First-principles data

BePO3F (P21) / r²SCAN+rVV10 / V/N: 11.3 Å³/atom
Ba1 Mg2 (I4_1/amd) / DFT-PBE / ρ_calc: 2.65 g/cc / signed distance to the hull of all other phases (positive above): 122 meV/atom / atomisation energy per atom: 1.60 eV atom⁻¹ / Fermi-level density of states: 0.99 per eV per atom
rhombohedral KNbO3 (R3m) / r²SCAN+rVV10 / heat of formation: -2.83 eV atom⁻¹ [measured: KNbO3 (orthorhombic perovskite, Amm2): formation enthalpy -1336 kJ/mol (powder, 298 K, oxide melt solution calorimetry with thermochemical cycle)]
Br1 Ir1 Te1 (P6_3mc) / r²SCAN+D4 / heat of formation: -0.32 eV atom⁻¹
N5 Na1 (Pmn2_1) / DFT-HSE06 / V/N: 14.6 Å³/atom
Na2Te2O5 (C2/c) / r²SCAN+rVV10 / heat of formation: -1.49 eV atom⁻¹
Be1 Li1 Pd1 (P4mm) / DFT-r2SCAN / V/N: 13.4 Å³/atom
t-HfO2 / DFT-HSE06 / computed minimum direct energy gap: 6.42 eV / ρ_calc: 10.54 g/cc [measured: HfO2 (phase not stated): smallest direct gap 5.9 eV; HfO2 (tetragonal, P42/nmc): density 10.01 g/cm³ (high-temperature phase)]